Simulation summary

formula & symmetry & case & experimental value & theory & remark & result \\
\hline
TiBiAl₂O₆ (titanium bismuth aluminum oxide) & R3, rhombohedral & - & - & optB88-vdW & - & magnetic moment 0.1 μB/atom \\
SnSSe & P3m1 & sheet, 5 layers & - & r2SCAN+D3(BJ) & doubtful & electron affinity 5.7 eV \\
2H-WTe₂ & - & sheet, 3 layers & - & rev-vdW-DF2 & - & calculated smallest direct gap 1.038 eV \\
W & - & (110) surface plane, 8.9 Å film & - & revPBE & - & density of states within about 0.2 eV of the Fermi level 0.711 states/eV per atom \\
Ga2Al3P2As3 & Imm2 & (100) surface, 4.0 Å film & - & PET-OMat-S (machine-learned potential) & - & surface energy 0.6 J/m2 \\
intermetallic TaNb & Cmmm, orthorhombic & (010) surface plane, 4.6 Å film & - & optB88-vdW & - & density of states within about 0.2 eV of the Fermi level 1.330 states/eV per atom \\
RbAuBr₃ (rubidium gold bromide) & C2/m, monoclinic & (010) surface plane, 14.9 Å film & - & PBEsol+D3 & doubtful: it includes the strain energy of another functional's geometry & surface energy 0.3 J/m2 \\
intermetallic ThCu₂ & P6/mmm, hexagonal & (112̄0) surface plane, 10.8 Å film & - & r²SCAN & - & surface energy 1.6 J/m2 \\
Zr2TiC3 & Immm & - & - & TPSS & doubtful: it includes the strain energy of another functional's geometry & formation energy -1.0 eV/atom \\
Pb3ZrTi2O9 & P4mm & - & - & PBE & - & calculated widest gap near the Fermi level 1.890 eV; calculated gap between filled and empty levels 1.890 eV \\
InAlNSb & R3m, rhombohedral & - & - & PBE & - & formation energy 0.0 eV/atom \\
CdHgSTe & P3m1, trigonal & (112̄0) surface plane, 8.7 Å film & - & SevenNet-l3i5 (machine-learned potential) & - & surface energy 0.1 J/m2 \\
Sc₂GaAlN₄ (scandium gallium aluminum nitride) & P3m1, trigonal & (112̄0) surface plane, 6.6 Å film & - & PBE & - & calculated band gap 2.4 eV \\
fluorite CdF₂ & - & - & smallest direct gap 8.4 eV & PBE0@PBE & - & calculated smallest direct gap 6.462 eV \\
intermetallic Ru₃Ir & Imm2, orthorhombic & (100) surface plane, 6.7 Å film & - & PET-OMAD-S (machine-learned potential) & - & surface energy 3.6 J/m2 \\
GeSi₂N₄ & R3m, rhombohedral & substitutional Al impurity at the Ge site (AlGe) (4-fold site), 1 in 4 & - & LDA & - & calculated widest gap near the Fermi level 2.619 eV; calculated gap between filled and empty levels 0.000 eV \\
LuTlPI & R3m & - & - & rev-vdW-DF2 & - & lattice constant a 4.064 Å; lattice constant c 25.56 Å; density 7.321 g/cm³; mean distance to the nearest neighbour 2.871 Å; mean spacing of the layers 8.521 Å \\
MgCdCl₄ (magnesium cadmium chloride) & C2/m, monoclinic & - & - & PBE0 & - & calculated band gap 6.1 eV \\
ZnCo₃Br₈ (zinc cobalt bromide) & - & sheet & - & LDA & - & largest spin moment on one atom 2.358 μB \\
Mn2SiGe & P21 & (100) surface, 13.8 Å film & - & r²SCAN & - & density of states within about 0.2 eV of the Fermi level 0.445 states/eV per atom; spin polarisation near the Fermi level -29.85 %; largest spin moment on one atom 3.213 μB \\
antifluorite Mg2Ge & Fm-3m & (111) surface, 7.4 Å film & - & PW91 & - & ionization potential 3.4 eV \\
MoReS₄ (molybdenum rhenium sulfide) & C2/m, monoclinic & sheet, 2 layers & - & r2SCAN+rVV10 & - & work function 4.5 eV \\
GaAlN₂ (gallium aluminum nitride) & R3m, rhombohedral & (112̄0) surface plane, 4.7 Å film & - & r²SCAN & - & surface energy 2.4 J/m2 \\
CoSi2 & I4/mmm & Ni substituting for Si, under -0.8% of biaxial strain in the (001) plane, 1 in 16 & - & PBEsol & - & substitution energy 1.2 eV \\
CaAsTe₃ & R3̄, rhombohedral & - & - & HSE06@PBE & - & calculated band gap 1.4 eV \\
C11b NbSi₂ & - & (001) surface plane, 16.3 Å film & NbSi2 (P6222): work function 4.19 eV (298 K) & PBEsol & - & work function 4.4 eV \\
HfZrNbN3 & Imm2 & - & - & PET-OMat-S (machine-learned potential) & - & bulk modulus 258 GPa \\
delta-WN & P-6m2 & (11-20) surface, 8.6 Å film & - & LDA & - & density of states within about 0.2 eV of the Fermi level 0.560 states/eV per atom \\
alpha-cristobalite GeO2 & P41212 & (001) surface, 10.8 Å film & - & HSE06@PBE & - & ionization potential 9.4 eV \\
Co₄C (cobalt carbide) & Pm3̄m, cubic & - & - & PET-OMat-S (machine-learned potential) & - & bulk modulus 216 GPa \\
rock-salt HfC & Fm3̄m, cubic & (110) surface plane, 13.0 Å film & - & PBE & - & calculated band gap 0.0 eV \\
Cd₃SSe₂ & P3̄m1, trigonal & substitutional P impurity at the S site (PS), 1 in 4 & - & PBEsol & doubtful & density of states within about 0.4 eV of the Fermi level 0.265 states/eV per atom \\